Computed values

- HfSn₂SiO₈ (#71): HSE06@PBE computed widest DOS gap near the Fermi level EF 3.968 eV, computed occupied-unoccupied gap 3.968 eV
- Th₂N₂Se (#164): r²SCAN computed widest DOS gap near the Fermi level EF 1.684 eV, computed occupied-unoccupied gap 1.684 eV
- Al₆NAsSb₄ (#5): HSE06 computed widest DOS gap near the Fermi level EF 0.339 eV, computed occupied-unoccupied gap 0.339 eV
- Pb₂SSe (#6): B3PW91 computed widest DOS gap near the Fermi level EF 1.302 eV, computed occupied-unoccupied gap 1.302 eV [expt.: PbS0.5Se0.5 (alloy, Fm-3m): band gap 0.33 eV (300 K)]
- TlCuS (#129), Pd_Cu center, 1-in-8 replacement: HSE06 computed widest DOS gap near the Fermi level EF 0.601 eV, computed occupied-unoccupied gap 0.000 eV
- SrAs (#187), neutral V_Sr center (site 1 of 2), 32 atoms/cell: HSE06 computed widest DOS gap near the Fermi level EF 0.307 eV, computed occupied-unoccupied gap 0.000 eV
- wolframite-type NiMoO₄, Hf_Ni center, 1-in-4 replacement: r²SCAN (remark: not the ground state) computed widest DOS gap near the Fermi level EF 0.978 eV, computed occupied-unoccupied gap 0.000 eV [expt.: undoped NiMoO4 (P2/c): band gap 1.7 eV (polycrystal, 295 K, optical reflectance edge)]
- Ag₃AsS₄ (#31), Nb_As center, 1-in-4 replacement: HSE06 computed widest DOS gap near the Fermi level EF 1.827 eV, computed occupied-unoccupied gap 1.827 eV
- Cd₂Hg₂SSe₃ (#156), neutral V_Se center (site 2 of 3), 32 atoms/cell: HSE06 computed widest DOS gap near the Fermi level EF 1.393 eV, computed occupied-unoccupied gap 1.393 eV
- SrYCuS₃ (#63), Sc_Y center, 1-in-6 replacement: r²SCAN computed widest DOS gap near the Fermi level EF 1.448 eV, computed occupied-unoccupied gap 1.448 eV
- MgCdZn₆S₈ (#111), Bi_Zn center (site 1 of 3), 1-in-12 replacement: HSE06 (remark: doubtful: the run may have ended in a false, metastable or unconverged electronic or spin state) computed widest DOS gap near the Fermi level EF 2.053 eV, computed occupied-unoccupied gap 0.000 eV
- MgNiO2 (Pmmm): revPBE0 computed widest DOS gap near the Fermi level EF 5.543 eV, computed occupied-unoccupied gap 5.543 eV, largest on-site spin moment 1.702 μB
- Cd₂Hg₃ZnS₆ (#156), As_S center (site 5 of 6), 1-in-24 replacement: HSE06 (remark: doubtful: the run may have ended in a false, metastable or unconverged electronic or spin state) computed widest DOS gap near the Fermi level EF 0.827 eV, net spin magnetisation per cell 0.000 μB, largest on-site spin moment 0.000 μB
- Sn₂Ge₃Si₇ (#6): HISS computed widest DOS gap near the Fermi level EF 1.117 eV, computed occupied-unoccupied gap 1.117 eV
- InGaAlSb₃ (#3): DD-PBE0+SOC computed widest DOS gap near the Fermi level EF 0.378 eV, computed occupied-unoccupied gap 0.378 eV
- SrB₂PbO₆ (#148): r2SCAN+rVV10 computed widest DOS gap near the Fermi level EF 3.331 eV, computed occupied-unoccupied gap 2.595 eV